{"formula": "C7H9N", "sg": "C2/c, monoclinic", "case": "at a pressure of 3 GPa", "xc": "HSE06+D3", "unit-cell parameter a [Å]": 12.19, "b [Å]": 5.966, "lattice parameter c [Å]": 8.779, "theoretical density [g/cm3]": 1.390, "mean nearest-neighbour distance [Å]": 1.136, "shortest N–X distance (X in the first shell) [Å]": 1.327}
{"formula": "ordered Hf0.5Zr0.5Ag4", "sg": "C2/m, monoclinic", "case": "+3.6% [100] uniaxial strain", "xc": "r2SCAN", "unit-cell parameter a [Å]": 5.300, "b [Å]": 14.47, "lattice parameter c [Å]": 5.153, "theoretical density [g/cm3]": 10.31, "mean nearest-neighbour distance [Å]": 2.865, "shortest Zr–X distance (X in the first shell) [Å]": 2.899}
{"formula": "Li9NTe3", "sg": "Pm-3m, cubic", "xc": "PBEsol", "unit-cell parameter a [Å]": 6.031, "theoretical density [g/cm3]": 3.476, "mean nearest-neighbour distance [Å]": 2.354}
{"formula": "KAu2P", "sg": "I-42d, tetragonal", "case": "under biaxial strain of -0.75% in the (001) plane", "xc": "r2SCAN", "unit-cell parameter a [Å]": 5.750, "lattice parameter c [Å]": 14.65, "theoretical density [g/cm3]": 6.364, "mean nearest-neighbour distance [Å]": 2.641, "shortest K–X distance (X in the first shell) [Å]": 3.559, "maximum distance from K to its first-shell neighbors [Å]": 4.066}
{"formula": "Cd6S2Se3Te", "sg": "Pm, monoclinic", "case": "+0.8% [001] uniaxial strain", "xc": "r2SCAN", "unit-cell parameter a [Å]": 7.470, "b [Å]": 4.325, "lattice parameter c [Å]": 10.68, "theoretical density [g/cm3]": 5.308, "mean nearest-neighbour distance [Å]": 2.614, "shortest Te–X distance (X in the first shell) [Å]": 2.784}
{"formula": "Y3MnAl3SiGe", "sg": "P-6", "case": "no spin", "xc": "PBEsol", "unit-cell parameter a [Å]": 6.816, "lattice parameter c [Å]": 4.188, "theoretical density [g/cm3]": 4.960, "mean nearest-neighbour distance [Å]": 2.695}
{"formula": "Eu4Sb2O", "sg": "I4/mmm, tetragonal", "case": "under biaxial strain of +0.8% in the (001) plane", "xc": "PBEsol", "unit-cell parameter a [Å]": 4.804, "lattice parameter c [Å]": 16.41, "theoretical density [g/cm3]": 7.607, "mean nearest-neighbour distance [Å]": 2.726, "shortest O–X distance (X in the first shell) [Å]": 2.402, "maximum distance from O to its first-shell neighbors [Å]": 2.402, "experiment": "unstrained Eu4Sb2O (I4/mmm): a = 4.919, c = 17.124 Å"}
{"formula": "C12H4F4Cl2Se2", "sg": "P-1, triclinic", "case": "-1.5% [010] uniaxial strain", "xc": "HSE06+D3", "unit-cell parameter a [Å]": 6.101, "b [Å]": 7.305, "lattice parameter c [Å]": 8.022, "theoretical density [g/cm3]": 2.227, "mean nearest-neighbour distance [Å]": 1.336, "shortest C–X distance (X in the first shell) [Å]": 1.082}
{"formula": "TaAu2", "sg": "Immm, orthorhombic", "xc": "PBEsol", "unit-cell parameter a [Å]": 2.914, "b [Å]": 4.113, "lattice parameter c [Å]": 8.405, "theoretical density [g/cm3]": 18.95, "mean nearest-neighbour distance [Å]": 2.791}
{"formula": "Ru2Cu7Al3", "sg": "I-4m2", "case": "+1% biaxial strain in the (001) plane", "xc": "r2SCAN", "unit-cell parameter a [Å]": 3.723, "lattice parameter c [Å]": 21.66, "theoretical density [g/cm3]": 8.053, "mean nearest-neighbour distance [Å]": 2.559, "shortest Cu–X distance (X in the first shell) [Å]": 2.525, "maximum distance from Cu to its first-shell neighbors [Å]": 2.669}
{"formula": "monoclinic CBr4", "sg": "C2/c", "case": "at 2 GPa", "xc": "r2SCAN+D3(BJ)", "unit-cell parameter a [Å]": 20.16, "b [Å]": 11.22, "lattice parameter c [Å]": 19.76, "theoretical density [g/cm3]": 4.268, "mean nearest-neighbour distance [Å]": 1.937, "shortest C–X distance (X in the first shell) [Å]": 1.933, "experiment": "CBr4 (C2/c) at ambient pressure: density 3.42 g/cm³"}
{"formula": "MnTe2", "sg": "Cmce, orthorhombic", "case": "under biaxial strain of -0.8% in the (001) plane", "xc": "rev-vdW-DF2", "unit-cell parameter a [Å]": 3.751, "b [Å]": 6.394, "lattice parameter c [Å]": 12.75, "theoretical density [g/cm3]": 6.739, "mean nearest-neighbour distance [Å]": 2.649, "shortest Mn–X distance (X in the first shell) [Å]": 2.649, "experiment": "unstrained MnTe2 (Pa-3): density 6.15 g/cm³ (from lattice constant)"}
{"formula": "MgZnPt6", "sg": "Fm-3m", "case": "-1.6% biaxial strain in the (111) plane", "xc": "r2SCAN", "unit-cell parameter a [Å]": 7.774, "theoretical density [g/cm3]": 17.82, "mean nearest-neighbour distance [Å]": 2.722, "shortest Mg–X distance (X in the first shell) [Å]": 2.722, "maximum distance from Mg to its first-shell neighbors [Å]": 2.776, "out-of-plane strain normal to (111) [%]": 1.310}
{"formula": "IrNi2AgO6", "sg": "R3", "xc": "r2SCAN", "remark": "doubtful", "unit-cell parameter a [Å]": 5.137, "lattice parameter c [Å]": 13.94, "theoretical density [g/cm3]": 8.034, "mean nearest-neighbour distance [Å]": 1.973}
{"formula": "C10H6Tl2F4N4", "sg": "C2/m, monoclinic", "case": "at a pressure of 4 GPa", "xc": "r2SCAN+D3(BJ)", "unit-cell parameter a [Å]": 9.528, "b [Å]": 8.519, "lattice parameter c [Å]": 6.614, "theoretical density [g/cm3]": 4.125, "mean nearest-neighbour distance [Å]": 1.367, "shortest N–X distance (X in the first shell) [Å]": 1.324}